Computed values

Formula & Space group & Case & Theory & Result & experimental value \\
\hline
Tl2SeCl4Br2 & I4/mmm & biaxially strained by +3% in the (001) plane & GGA-PBEsol & energy relative to the unstrained cell 3.463 meV/atom; mean in-plane stress, positive in tension 0.661 GPa & - \\
Ti2SrBaO6 & R3m & - & HISS & calculated smallest direct gap 4.340 eV & Ti2SrBaO6 (alloy, Pm-3m): smallest direct gap 3.96 eV (film, optical transmittance) \\
C10H2I2O2S2 & P21/c & at p = 3 GPa & HSE06+D3(BJ) & calculated band gap 1.14 eV & - \\
Sb2GaP2As & I4mm & - & r²SCAN & density 5.631 g/cm³; mean distance to the nearest neighbour 2.570 Å; lattice constant a 3.867 Å; lattice constant c 17.75 Å; mean distance from the Sb site to its 6 nearest neighbours 2.842 Å & - \\